First-principles data

Compound, Symmetry, Case, Theory, Remark, Result, observed
V2AlZn5, #21, -, HSE, -, electronic DOS in a window of about ±0.2 eV centered on the Fermi energy 0.275 states/eV per atom; spin polarization P close to the Fermi level -93.15 %; max. atomic spin moment m_s 2.402 μB, -
B4NAs3, #38, -, HSE03, -, calculated min. direct gap 0.167 eV, -
Ca3AtI5, #146, -, rVV10, -, m_h* (harmonic average over directions) 0.593 mₑ; VRH shear modulus G 8.28 GPa; E_VRH 21.22 GPa; frequency of the highest optical mode at Γ in the computed cell 199.9 1/cm; enthalpy of mixing ΔH_mix from the P-3m1 end members CaAt2 and CaI2 0.828 meV per atom; polycrystalline Poisson's ratio ν (Hill average) 0.281, -
ScRhZn2, #139, -, PET-OMat-S (machine-learned potential), -, heat of formation -0.57 eV/atom, -
GaAl2N2Sb, P21, -, PET-OMAD-S (machine-learned potential), without LO-TO splitting, highest optical phonon frequency at Γ 641 1/cm, -
HfZr2C2, R-3m, -, HSE, doubtful: it includes the strain energy of another functional's geometry, heat of formation -0.88 eV/atom, -
ZrSi2, Cmcm, -3% uniaxial strain along [100], HSE, -, lowest Γ-point phonon frequency excluding acoustic modes (imaginary reported as negative) 155.8 1/cm, -
TiPd2Zn3, #99, -, rVV10, doubtful: it includes the strain energy of another functional's geometry, heat of formation -0.36 eV/atom, -
Cs2Ag3H5, #12, on the lattice of Cs2Na3H5, optB88-vdW, -, calculated band-gap energy 1.12 eV, -
ordered In0.5Ga0.25Al0.25P, #160, -, GW (G0W0@r²SCAN), -, calculated band-gap energy 1.95 eV, "In0.5Ga0.25Al0.25P (alloy, F-43m): band gap = 2.25 eV (disordered alloy, at direct-indirect crossover composition)"
BaSb2Te4, #166, -, optB86b-vdW, doubtful: the gap is so narrow that the bands may be inverted, m_h* (harmonic average over directions) 0.161 mₑ, -
Nb5Ni, Cmmm, -, HSE, -, calculated band-gap energy 0.00 eV, -
ordered In0.75Ga0.25As0.75Sb0.25, #25, on the lattice of In3GaP3Sb, MACE-MPA-0 (machine-learned potential), without LO-TO splitting, highest optical phonon frequency at Γ 252 1/cm, -
CuAu-type NbIr, -, -, r²SCAN+SOC, -, electronic DOS in a window of about ±0.2 eV centered on the Fermi energy 0.784 states/eV per atom; ⟨v_F⟩ 6.144 10⁵ m/s, -
Cs2NaInH6, Fm-3m, -, r²SCAN, -, static ε_r 9.8, -
C15 NbCr2, #227, "+1.6% uniaxial strain along [001], other dimensions held", PET-OMat-S (machine-learned potential), without LO-TO splitting, highest optical phonon frequency at Γ 376 1/cm, -
TlScF6, R-3, +2.4% uniaxial strain along [0001], HSE06+BSE, -, ground-state direct-exciton binding energy 1.831 eV; first bright exciton energy E_X 4.477 eV; BSE refractive index at 589 nm 1.691, -
alpha-PbO2, #60, -, vdW-DF3-opt2, -, atomic volume 13.9 Å³ per atom, volume = 13.49 Å³/atom (diffraction)
La6InAgZn4, #139, -, DFT-LDA, doubtful: it includes the strain energy of another functional's geometry, heat of formation -0.29 eV/atom, -
PbCd3S4, #8, "+3% biaxial strain in the (100) plane, other dimensions held", r²SCANh, -, calculated min. direct gap 2.516 eV, -
ZrTiAs2O, #12, -, SevenNet-0 (machine-learned potential), without LO-TO splitting, highest optical phonon frequency at Γ 569 1/cm, -
Mg2Zn2S3Te, Amm2, at 4 GPa, GGA-PBEsol, doubtful, static ε_r 8.4, -
BaCN2, #166, -, PBEsol0, -, calculated min. direct gap 5.768 eV, -
PdAuCuZn, #47, -, SevenNet-l3i5 (machine-learned potential), -, VRH shear modulus G 34.11 GPa; E_VRH 94.41 GPa; polycrystalline Poisson's ratio ν (Hill average) 0.384; polycrystalline longitudinal sound velocity 3.863 km s⁻¹; polycrystalline transverse sound velocity 1.677 km s⁻¹; Debye temperature (elastic) 229.7 K, -